Sc2Ni2In (P4/mbm): calculated and measured properties

Lattice constant a: calculated: DFT (PBE) 7.21 Å; r2SCAN meta-GGA 7.132 Å; DFT (PBEsol) 7.087 Å | lab: 7.168 Å (X-ray powder diffraction)
Lattice constant c: calculated: r2SCAN meta-GGA 3.332 Å; DFT (PBE) 3.304 Å; DFT (PBEsol) 3.286 Å | lab: 3.332 Å (X-ray powder diffraction)